At the Stillinger-Weber (force field) level, ordered ZnS0.5Te0.5 (P-4m2, tetragonal) shows a volume of 24.2 A^3/atom.
At the PET-OMAD-S (machine-learned potential) level, LiZnP (lithium zinc phosphide) (F-43m, cubic) (-1.5% uniaxial strain along [111]) shows a volume of 15.0 A^3/atom. In experiments on unstrained LiZnP (F-43m), the volume is 16.08 Å³/atom (diffraction).
According to PBEsol, AgAl3 (Cmmm, orthorhombic) has a volume of 16.3 A^3/atom.
According to PBEsol, B2 ScAg (at 7.5 GPa) has a volume of 18.0 A^3/atom. Experiment gives ScAg (Pm-3m) at ambient pressure a volume of 19.86 Å³/atom (diffraction).
At the PET-MAD-S 1.6 (machine-learned potential) level, wurtzite ZnO (P63mc) (+1.6% biaxial strain in the (0001) plane) shows a volume of 12.0 A^3/atom. In the lab, unstrained ZnO (P63mc) shows a volume of 11.90 Å³/atom (293 K, diffraction).
At the r2SCAN level, hexagonal diamond Si (P63/mmc) shows a volume of 20.1 A^3/atom. Measurements on Si (Fd-3m) find a volume of 20.02 Å³/atom (diffraction).
According to PBE, C54-titanium disilicide (at 2 GPa) has a volume of 14.0 A^3/atom. In experiments on TiSi2 (Fddd) at ambient pressure, the volume is 14.14 Å³/atom (diffraction).
At the MACE-MPA-0 (machine-learned potential) level, LaRh2B2C (I4/mmm, tetragonal) shows a volume of 13.1 A^3/atom.
According to PBEsol+D3(BJ), BN (F-43m) (-0.5% biaxial strain in the (001) plane) has a volume of 5.8 A^3/atom. Experimentally, unstrained BN (F-43m) has a volume of 5.91 Å³/atom (diffraction).
At the r2SCAN level, TiMoGe2 (P4mm) shows a volume of 15.5 A^3/atom.
At the PBEsol level, NaLiO (F-43m, cubic) shows a volume of 11.5 A^3/atom.
According to r2SCAN, NiB (nickel monoboride) (Cmcm, orthorhombic) (+2% biaxial strain in the (001) plane) has a volume of 8.1 A^3/atom. In the lab, unstrained NiB (Cmcm) shows a volume of 8.02 Å³/atom (diffraction).
According to SevenNet-0 (machine-learned potential), ordered In0.5Ga0.5N (P-4m2, tetragonal) (-1.2% uniaxial strain along [001]) has a volume of 13.8 A^3/atom.
At the PBEsol level, PtCu2 (P-3m1, trigonal) shows a volume of 12.8 A^3/atom.
At the PBEsol level, vacancy-ordered double perovskite Rb2PdBr6 (Fm-3m) shows a volume of 30.5 A^3/atom. As measured, it has a volume of 27.94 Å³/atom (diffraction).
At the r2SCAN level, HfNbN2 (P-6m2, hexagonal) shows a volume of 11.3 A^3/atom.